Task: estimate the PBEsol result for Zn2Cd6SSe7 (P3m1).
Answer: electron band mass 0.07 m0

Task: estimate the r²SCAN result for Bi2Ag2RbNa2K (Pm) (remark: doubtful).
Answer: static dielectric constant κ 16

Q: What does PBEsol give for Y3SbBi2 (P-3m1)?
A: The bulk modulus B_0 is 62 GPa.

When unstrained NiWO4 (P2/c) is measured, the ordered moment is 2.25 μB (single crystal, for Ni, single-crystal neutron diffraction).
Q: What does BLYP+U give for NiWO4 (P2/c) (+3% biaxial strain in the (100) plane, other dimensions held) (remark: not the ground state)?
A: The largest local magnetic moment (spin contribution) is 1.789 μ_B.

Q: What does r2SCAN+rVV10 give for Be2CaP2 (P-3m1)?
A: The enthalpy of formation is -0.9 eV atom⁻¹.

Task: estimate the r²SCAN result for WVZr2 (R-3m).
Answer: average DOS within approximately ±0.4 eV of the Fermi level 1.188 states/eV per atom and largest local magnetic moment (spin contribution) 2.493 μ_B

Task: estimate the LDA result for FeCrW2 (Fm-3m).
Answer: net magnetization 0.4 μ_B/atom

Q: What does PBEsol give for Ga2VF4 (I4/mmm)?
A: The enthalpy of formation is -2.0 eV atom⁻¹.

Q: What does HSE06 give for FeCaO4 (I4_1/a)?
A: The theoretical electronic band gap is 3.1 eV.

Q: What does r²SCAN give for RuSrBa2O6 (I4/m) (biaxial ε_∥ = -1.5%, (001) plane) (remark: not the ground state)?
A: The net magnetization is 0.2 μ_B/atom.

Q: What does r²SCAN give for AlGaIn3P5 (Cm) (at 6 GPa)?
A: The lowest q = 0 optical phonon frequency ν_opt (minus sign if imaginary) is 59.28 cm⁻¹, the direction-averaged optical dielectric constant is 8.764 and the isotropically averaged refractive index n(λ → ∞) is 2.960.

Q: What does r²SCAN give for ZnCd3O4 (Pm) (strained +3.6% in shear between [001] and [010])?
A: The E(ε) − E(0) is 1.118 meV per atom and the stress in shear is 0.665 GPa.

Q: What does r²SCAN give for In3AlN2PAs (P1) (under uniaxial strain of -3% in the [001] direction)?
A: The theoretical direct band gap is 0.631 eV.

Q: What does LDA give for Sn3GeRuP4 (P1) (remark: doubtful: it includes the strain energy of another functional's geometry)?
A: The mixing energy relative to Ge4RuP4 and Sn4RuP4 in the P1 structure is 23.77 meV per atom.

Task: estimate the optPBE-vdW result for Al2Co3Mo (P4/mmm).
Answer: mean atomic volume 12 Å^3/atom

Task: estimate the PET-OMAD-S+D3(BJ) (machine-learned potential) result for Ag2SrSe2 (I4/mmm).
Answer: lowest q = 0 optical phonon frequency ν_opt (minus sign if imaginary) 58.93 cm⁻¹

Q: What does EAM (force field) give for W3Mo (Immm) (biaxial ε_∥ = -1%, (010) plane)?
A: The lowest q = 0 optical phonon frequency ν_opt (minus sign if imaginary) is 141.7 cm⁻¹.

Q: What does r2SCAN50 give for ZrSn3S7Se (P3m1) (+1.12% shear strain between [11-20] and [1-100])?
A: The theoretical direct band gap is 4.379 eV.

Task: estimate the PBEsol result for Pb2HgZnO6 (R3).
Answer: mean atomic volume 13 Å^3/atom

Task: estimate the HSE03 result for TaInO4 (C2/m).
Answer: theoretical electronic band gap 5.1 eV

Q: What does HSEsol give for TaNbSi2C4 (P3m1) (under uniaxial strain of -2.4% in the [11-20] direction)?
A: The theoretical electronic band gap is 0.0 eV.

Task: estimate the r²SCAN result for CuLi2PS4 (I-4).
Answer: orientationally averaged effective hole mass (harmonic average) 1.382 m0

Task: estimate the HSE06 result for beta-HfMo2O8 (C2/c) (+2% biaxial strain in the (001) plane, other dimensions held).
Answer: theoretical direct band gap 4.397 eV

Q: What does PBEsol give for PdVS2 (R-3m) (remark: without LO-TO splitting)?
A: The highest Γ-point phonon frequency is 505 cm⁻¹.

Q: What does HSE06 give for InB3N4 (Pm)?
A: The mean atomic volume is 9 Å^3/atom.

Task: estimate the MGGAC result for Ag2LaCaAs2 (P-3m1).
Answer: average DOS within approximately ±0.2 eV of the Fermi level 0.336 states/eV per atom

Q: What does r2SCAN+rVV10 give for InBN2 (P-4m2) (biaxial ε_∥ = +0.75%, (110) plane)?
A: The theoretical direct band gap is 1.012 eV.

Q: What does HSE06 give for Zn4Cd4S7Se (P3m1)?
A: The theoretical direct band gap is 1.774 eV.

Q: What does SevenNet-0 (machine-learned potential) give for In5NAs3Sb (R3m)?
A: The mean atomic volume is 28 Å^3/atom.

Q: What does PBEsol give for Au2RhRu (I-4m2)?
A: The elastic tensor component C13 is 196.9 GPa, the elastic tensor component C33 is 326.6 GPa, the elastic tensor component C44 is 77.10 GPa, the VRH Poisson's ratio is 0.366, the polycrystalline P-wave velocity is 4.502 km/s and the v_t (polycrystal) is 2.069 km/s.

Task: estimate the HISS+SOC result for TaHf3N (Pm-3m).
Answer: mean atomic volume 18 Å^3/atom

Q: What does r²SCAN give for CdBe3Se2Te2 (Fmm2)?
A: The average distance d_avg from Cd to the 4 nearest atoms is 2.686 Å.